When InSe (gamma, layered, R3m) is measured, the optical gap is 1.9 eV (few layers, 2 layers, photoluminescence). At the HSE06@PBE level, a sheet of monoclinic InSe (C2/m) (3 layers) shows a calculated energy band gap of 2.00 eV.
According to HSE06@PBE, a sheet of Mo1 Se1 Te1 (#164) (1 layer) has a calculated energy band gap of 1.83 eV.
According to HSE06@PBE, Al2 As1 In1 P2(100) (#44) (8.0 Å film) has a calculated energy band gap of 2.03 eV.
When bulk TiSi (Pnma) is measured, the band gap is 0 eV (metallic, no gap). At the WC level, the (010) surface of FeB-type TiSi (Pnma) (3.6 Å film) shows a calculated energy band gap of 0.00 eV.